Computed values

At the GGA-PBEsol level, CsYTe2 [R3m] shows an elastic constant C33 of 59.75 GPa, an elastic constant C44 of 18.11 GPa, a Poisson's ratio (Hill average) of 0.265, a longitudinal speed of sound in a polycrystal of 3.134 km/s, a transverse speed of sound in a polycrystal of 1.773 km/s and an elastic Debye temperature of 175.0 K.
According to PET-OMat-S (machine-learned potential), GaAl3N4 [P-4m2] (+2% biaxial strain in the (100) plane) has a mean lattice thermal conductivity at 300 K of 86.49 W/(m K), a lattice thermal conductivity across the c axis at 300 K of 105.2 W/(m K), a lattice thermal conductivity along the c axis at 300 K of 49.10 W/(m K) and a mean lattice thermal conductivity at 300 K with a single isotope of each element of 89.18 W/(m K).
According to DD-RSH-CAM, Zn2SSe [I-42d] (-0.5% biaxial strain in the (110) plane) has a calculated smallest direct gap of 3.346 eV.
According to r²SCAN, Mg2Zn2S3Te [R3m] (-0.75% biaxial strain in the (0001) plane) (remark: without LO-TO splitting) has a highest zone-center phonon of 399 cm⁻¹.
According to GGA-PBEsol, Ca2Hf3O8 [C2/m] (+1.5% shear strain between [100] and [010]) has an energy relative to the unstrained cell of 0.327 meV/atom and a shear stress of 0.502 GPa.
At the PBEsol+DMFT level, Sc2TiN2 [Immm] shows a largest lasting moment of a d shell in the paramagnet of 0.175 μB, a largest instantaneous moment of a d shell of 1.475 μB and a mass enhancement of the quasiparticles of 1.138.
At the MACE-MPA-0 (machine-learned potential) level, Y3Tl3S3TeSe2 [Cm] shows a formation energy of -1.4 eV per atom.
According to TPSS, PdP2 [C2/c] has a calculated smallest direct gap of 0.698 eV.
At the MACE-MPA-0 (machine-learned potential) level, VMnIn [I4mm] shows an elastic constant C44 of 63.79 GPa, a Poisson's ratio (Hill average) of 0.288, a longitudinal speed of sound in a polycrystal of 4.685 km/s, a transverse speed of sound in a polycrystal of 2.556 km/s and an elastic Debye temperature of 342.4 K.
At the optB88-vdW level, rhombohedral LaNiO3 (remark: doubtful: it includes the strain energy of another functional's geometry) shows a formation energy of -2.5 eV per atom.
At the GGA-PBEsol level, ZnO (zinc oxide) shows a mean lattice thermal conductivity at 300 K of 47.97 W/(m K), a lattice thermal conductivity across the c axis at 300 K of 46.35 W/(m K), a lattice thermal conductivity along the c axis at 300 K of 51.19 W/(m K) and a mean lattice thermal conductivity at 300 K with a single isotope of each element of 53.06 W/(m K). In experiments on ZnO (P63mc), the thermal conductivity is 60 W/(m K) (300 K), the thermal conductivity is 60 W/(m K) (wurtzite, in the basal plane) and the thermal conductivity is 54 W/(m K) (single crystal, along c, 300 K).
At the r²SCAN level, hcp Al [P63/mmc] shows a volume of 16 Å³ per atom. Experiment gives Al (Fm-3m) a volume of 16.60 Å³/atom (diffraction).
According to LDA, Tl2CdGeS4 [I-42m] has a formation energy of -0.5 eV per atom.
According to WC, ZrAgGa2 [P4/mmm] (at 1.5 GPa) has a calculated band gap of 0.0 eV.
According to PET-MAD-S 1.6 (machine-learned potential), Na4Be4AsP3 [Imm2] has a lowest optical phonon at the zone centre (negative if imaginary) of 91.39 cm⁻¹.
At the vdW-DF-cx level, Ti3Rh2Pd [P4/mmm] shows a magnetic moment of 0.1 μB per atom.
According to r²SCAN+rVV10, Zr3PdPtNiAl3 [P-6] has a density of states within about 0.2 eV of the Fermi level of 0.335 states/eV per atom.
At the rVV10 level, In3AlAs3Bi [R3m] shows a density of states within about 0.2 eV of the Fermi level of 0.102 states/eV per atom.
According to LDA, CdInAlO4 [Imma] has a calculated band gap of 1.5 eV.
According to r²SCAN, Ba2Y2O5 [C2/m] has a formation energy of -3.4 eV per atom.
At the r²SCAN level, Ag2YBiTe4 [P2/m] shows a mean distance from the Ag site to its 6 nearest neighbours of 3.054 Å.
According to LDA, InGeS3 [C2/m] (-3% biaxial strain in the (001) plane, other dimensions held) has an energy relative to the unstrained cell of 16.42 meV/atom and a mean in-plane stress, positive in tension of -4.424 GPa.
At the r²SCAN level, TaGeSi [F222] shows a formation energy of -0.3 eV per atom.
At the LDA level, NaPdO6Br [P312] shows an electron effective mass of 1.21 electron masses.
At the HSE level, InGaS2 [Ima2] shows a calculated band gap of 1.3 eV.
At the LDA level, Sc2PtPd [Fm-3m] shows a volume of 17 Å³ per atom.
According to HSE, ZnSe (zinc selenide) has a calculated band gap of 2.4 eV. In the lab, it shows a band gap of 2.71 eV (direct).
According to r²SCAN, Mn2SnTe4 [Cmmm] (remark: not the ground state) has a density of states within about 0.2 eV of the Fermi level of 0.278 states/eV per atom and a largest spin moment on one atom of 4.445 μB.
According to SevenNet-0 (machine-learned potential), Ti2CO [I41/amd] (remark: without LO-TO splitting) has a highest zone-center phonon of 651 cm⁻¹.
According to LDA, GeSb4Se7 [P-3m1] (+3% shear strain between [1-100] and [0001]) has an energy relative to the unstrained cell of 2.969 meV/atom and a shear stress of 1.318 GPa.
At the GGA-PBEsol level, CaWO4 (calcium tungstate) [P2/c] shows a bulk modulus of 87 GPa. Experiment gives CaWO4 (tetragonal, I41/a) a bulk modulus of 80.54 GPa (293 K, Hill average of measured adiabatic single-crystal elastic constants).
At the HSE level, PbSnSeTe [R-3m] shows a calculated band gap of 0.3 eV.